DFT (PBEsol) gives TaAlPb$_2$O$_6$ (#225) ((001) in-plane biaxial strain of -2%) a minimum optical phonon frequency ω$_{min}$ at the Γ point (imaginary modes negative) of -79.24 cm^-1.

DFT-LDA predicts that AgScSSe (#160) has a mean atomic volume of 21 Å³ per atom.

MACE-MPA-0 (machine-learned potential) predicts that Pb2AlNbO6 (Fm-3m) has a mean atomic volume of 13 Å³ per atom.

r2SCAN meta-GGA predicts that AlB$_2$P$_2$As (#44) has a directional harmonic mean hole mass ⟨1/m$_h$*⟩⁻¹ of 0.274 m_e.

DFT (PBEsol) predicts that BaSr2O3 (P-3m1) has a theoretical E$_g$^dir of 2.651 eV.

DFT (PBEsol) gives Zr$_2$N$_2$Te (#194) ((0001) in-plane biaxial strain of -2%) a mean atomic volume of 16 Å³ per atom.

r2SCAN meta-GGA gives B3 beryllium telluride a unit-cell parameter a of 5.657 Å, a density of 5.011 g/cm³, a ⟨d$_{NN}$⟩ of 2.450 Å and a Be–neighbour distance averaged over the 4 closest atoms of 2.450 Å. When BeTe (F-43m) is measured, a = 5.61 Å (sphalerite) and the density is 5.1 g/cm³ (zincblende).

r2SCAN meta-GGA predicts that AgCuCdSnS4 (I-4) has a theoretical band gap of 0.4 eV.

MEAM (force field) gives Al$_2$Fe$_7$ (#164) (under an applied pressure of 6 GPa) a minimum optical phonon frequency ω$_{min}$ at the Γ point (imaginary modes negative) of 111.5 cm^-1.

DFT (PBEsol) gives Ti3MnFe2 (P4/mmm) an elastic constant C$_{13}$ of 109.2 GPa, an elastic constant C$_{33}$ of 394.0 GPa, an elastic constant C$_{44}$ of 66.64 GPa, a maximum local spin moment of 0.450 μ_B, a Poisson's ratio ν$_H$ in the Hill approximation of 0.308 and a longitudinal acoustic velocity (polycrystalline average) of 6.838 km/s.

r²SCAN+D3(BJ)-ATM predicts that In2CuO4 (P4/ncc) (remark: not the ground state) has a maximum local spin moment of 0.619 μ_B.

DFT (PBEsol) predicts that Al$_6$Co$_4$NbTa (#139) ((100) in-plane biaxial strain of +1%) has a near-Fermi-level density of states (DOS, window half-width ≈ 0.4 eV) of 0.530 states/eV per atom, a strain energy per atom of 2.400 meV atom⁻¹ and a mean biaxial stress (tension positive) of 2.923 GPa.

PET-OMAD-S (machine-learned potential) gives Mg$_2$Ag$_2$Sr$_3$P$_4$ (#164) a minimum optical phonon frequency ω$_{min}$ at the Γ point (imaginary modes negative) of 56.35 cm^-1.

PET-MAD-S 1.6 (machine-learned potential) predicts that In$_2$Mg$_2$CaN$_4$ (#8) has a bulk modulus B of 102 GPa.

DFT (PBEsol) gives Ga4PAs3 (P-4m2) a minimum optical phonon frequency ω$_{min}$ at the Γ point (imaginary modes negative) of 67.33 cm^-1, a direction-averaged lattice contribution to the thermal conductivity at 300 K of 31.40 W m⁻¹ K⁻¹, a phonon thermal conductivity κ$_{ph}$ in the plane normal to c at 300 K of 33.13 W m⁻¹ K⁻¹, a c-axis lattice thermal conductivity at 300 K of 27.94 W m⁻¹ K⁻¹ and an average lattice thermal conductivity of the isotopically pure crystal at 300 K of 31.95 W m⁻¹ K⁻¹.

PET-OMAD-S+D3(BJ) (machine-learned potential) gives K4ZnSb2 (R-3m) (biaxially strained by +1% in the (10-10) plane) a minimum optical phonon frequency ω$_{min}$ at the Γ point (imaginary modes negative) of 23.36 cm^-1.

PET-OMAD-S (machine-learned potential) gives Zn$_2$Au$_2$YMg (#164) a Voigt–Reuss–Hill shear modulus of 34.67 GPa, a Hill Young's modulus E$_H$ of 91.91 GPa, an elastic constant C$_{11}$ of 165.0 GPa, an elastic constant C$_{12}$ of 91.33 GPa, an elastic constant C$_{13}$ of 53.57 GPa and an elastic constant C$_{33}$ of 102.9 GPa.

HSE06 hybrid DFT gives Y3Ru2In (P4/mmm) (-2% biaxial strain in the (110) plane) (remark: without LO-TO splitting) a highest optical phonon frequency at Γ of 228 cm^-1.

PET-OMat-S (machine-learned potential) gives VCsTe$_2$ (#15) a minimum optical phonon frequency ω$_{min}$ at the Γ point (imaginary modes negative) of 26.33 cm^-1.

r²SCAN+D3(BJ)+SOC predicts that GaHgF$_4$ (#2) has a mean atomic volume of 14 Å³ per atom.

rVV10 predicts that ε-molybdenum trioxide ([001] axis strained uniaxially by +0.75%) has a minimum optical phonon frequency ω$_{min}$ at the Γ point (imaginary modes negative) of 90.66 cm^-1.

PET-OMAD-S (machine-learned potential) gives Ir$_3$CuAl$_8$ (#89) a bulk modulus B of 77 GPa.

r²SCAN+rVV10 predicts that Pd$_2$NiNb$_3$Ti$_6$ (#65) (shear strain of +2.25% between the [100] and [001] directions) has a near-Fermi-level density of states (DOS, window half-width ≈ 0.4 eV) of 0.979 states/eV per atom, a strain energy per atom of 1.618 meV atom⁻¹ and a shear stress component of 1.446 GPa.

r2SCAN meta-GGA gives Zn$_2$Mg$_2$SeTe$_3$ (#8) a ⟨d⟩ from the Se site to its 4 NNs of 2.569 Å.

r2SCAN meta-GGA gives PtMoZr$_2$ (#225) a mean atomic volume of 18 Å³ per atom.

DFT (PBEsol) predicts that In$_4$Sb$_3$P (#8) has a bulk modulus B of 46 GPa.

vdW-DF2 gives CsSr$_2$NaCl$_6$ (#146) an E$_{form}$ of -2.6 eV/atom.

r2SCAN meta-GGA gives BiLi$_4$Cs$_2$Sb (#25) (remark: doubtful) a directional harmonic mean hole mass ⟨1/m$_h$*⟩⁻¹ of 0.340 m_e.

r²SCAN+D4 predicts that Ni2In-type calcium fluoride (#194) has a theoretical E$_g$^dir of 6.969 eV. When CaF2 (Fm-3m) is measured, the smallest direct gap is 12.1 eV (far-UV reflectance).

HSE06+D3(BJ) gives Sn3SeS5 (P3m1) a theoretical band gap of 1.6 eV.

r2SCAN meta-GGA predicts that GaBP$_2$ (#26) has a unit-cell parameter a of 3.472 Å, a lattice parameter b of 6.171 Å, a lattice parameter c of 5.818 Å, a density of 3.795 g/cm³ and a ⟨d$_{NN}$⟩ of 2.078 Å.

DFT (PBEsol) predicts that Pt$_2$RhTa$_3$ (#123) has an E$_{form}$ of -0.6 eV/atom.